First-principles data

the lanthanum rhodium telluride LaRhTe (F-43m) was studied in PBEsol (remark: doubtful), where its ε_∞ (isotropic average) equals 16.89, its lattice thermal conductivity at room temperature, averaged over x, y and z equals 1.573 W m⁻¹ K⁻¹, its directionally averaged lattice thermal conductivity at room temperature without isotope scattering equals 1.580 W m⁻¹ K⁻¹ and its orientationally averaged refractive index in the long-wavelength limit equals 4.110.

BaTe (Pm-3m) (-0.5% biaxial strain in the (001) plane) was studied in PBEsol (remark: doubtful), where its ε_∞ (isotropic average) equals 9.419 and its orientationally averaged refractive index in the long-wavelength limit equals 3.069. Experimentally, unstrained BaTe (cubic, Fm-3m) has a refractive index of 2.44 (at 589 nm, 298 K). Experimentally, unstrained BaTe (rock-salt, Fm-3m) has an electronic permittivity of 5.3.

Ba2TiPdO6 (Fm-3m) was studied in PBEsol (remark: doubtful), where its ε_∞ (isotropic average) equals 10.54 and its orientationally averaged refractive index in the long-wavelength limit equals 3.246.

the potassium thallium tantalum selenide KTl2TaSe4 (I-42m) was studied in r2SCAN, where its ε_∞ (isotropic average) equals 5.859, its orientationally averaged refractive index in the long-wavelength limit equals 2.421 and its optical anisotropy Δn (n_e − n_o) equals -0.306.

Ba2 Bi2 O2 Te3 (C2/m) (using the Ba2Bi2O2Se3 cell parameters) was studied in PBEsol (remark: doubtful), where its ε_∞ (isotropic average) equals 13.37 and its orientationally averaged refractive index in the long-wavelength limit equals 3.656.

Within PBEsol, LaAgF4 (P4/mmm) is found to have an ε_∞ (isotropic average) of 2.828, an orientationally averaged refractive index in the long-wavelength limit of 1.681 and an optical anisotropy Δn (n_e − n_o) of -0.017.

Within r2SCAN+D3(BJ)-ATM, Li2 Sb1 Te4 Y1 (P2/m) is found to have an ε_∞ (isotropic average) of 11.04 and an orientationally averaged refractive index in the long-wavelength limit of 3.323.

Within r2SCAN+D3(BJ)-ATM, BaMgS2O8 (R-3) is found to have an ε_∞ (isotropic average) of 2.635, an orientationally averaged refractive index in the long-wavelength limit of 1.623 and an optical anisotropy Δn (n_e − n_o) of -0.029.

Within EV93, Al2 S5 Se1 Zn3 (R3) is found to have an ε_∞ (isotropic average) of 5.017, an orientationally averaged refractive index in the long-wavelength limit of 2.240 and an optical anisotropy Δn (n_e − n_o) of 0.013.

Within PBEsol, zinc telluride (remark: doubtful) is found to have an ε_∞ (isotropic average) of 9.113 and an orientationally averaged refractive index in the long-wavelength limit of 3.019. Measurements on ZnTe (F-43m) find an electronic permittivity of 7.28 (300 K) and a refractive index of 2.72 (zincblende, at 2870 nm).

Within PBEsol, h-scandium mononitride (remark: doubtful) is found to have an ε_∞ (isotropic average) of 8.356 and an orientationally averaged refractive index in the long-wavelength limit of 2.891. As measured, ScN (Fm-3m) has an electronic permittivity of 8.3 (film, spectroscopic ellipsometry) and a refractive index of 2.46.

Within PBEsol, Mg2ZnSSeTe (C2) is found to have an ε_∞ (isotropic average) of 5.751 and an orientationally averaged refractive index in the long-wavelength limit of 2.398.

Within r2SCAN+D3(BJ), Ga2SiSe (I-42d) (+1% biaxial strain in the (100) plane) is found to have an ε_∞ (isotropic average) of 11.13 and an orientationally averaged refractive index in the long-wavelength limit of 3.336.

Within PBEsol, the mercury lead selenide HgPbSe2 (Pmc2_1) (remark: doubtful) is found to have an ε_∞ (isotropic average) of 9.885 and an orientationally averaged refractive index in the long-wavelength limit of 3.144.

Hg1 Pb3 Se3 Te1 (R3m) was studied in PBEsol (remark: doubtful), where its ε_∞ (isotropic average) equals 16.09 and its orientationally averaged refractive index in the long-wavelength limit equals 4.011.

LiNbO3-type zinc metagermanate (+1% strain applied along the [11-20] axis) was studied in r2SCAN+D3(BJ), where its ε_∞ (isotropic average) equals 4.315 and its orientationally averaged refractive index in the long-wavelength limit equals 2.077.